Simulation summary

Ru2CuAl (space group P4mm)
functional: PET-MAD-S 1.6 (machine-learned potential)
mean atomic volume: 13.0 Å3/atom

B2AsN (space group P-4m2), +1.5% biaxial strain in the (001) plane
functional: r2SCAN meta-GGA
mean atomic volume: 9.8 Å3/atom

Ca2La2Ru (space group P4/mmm)
functional: r2SCAN meta-GGA
mean atomic volume: 35.7 Å3/atom

WMo2Mn (space group Imm2)
functional: optPBE-vdW
mean atomic volume: 14.8 Å3/atom

Hf3ZrO8 (space group P-43m)
functional: r2SCAN meta-GGA
mean atomic volume: 10.9 Å3/atom

molybdenum tribromide (space group R-3c)
functional: mBEEF
remark: not the ground state
mean atomic volume: 28.1 Å3/atom
experimental value: MoBr3 (Pmmn): volume = 28.70 Å³/atom (298 K, diffraction)

Ga2AlPAs2 (space group P3m1)
functional: PET-OMat-S (machine-learned potential)
mean atomic volume: 22.7 Å3/atom

Ga4Al3As7 (space group R3m)
functional: PET-OMAD-S (machine-learned potential)
mean atomic volume: 22.8 Å3/atom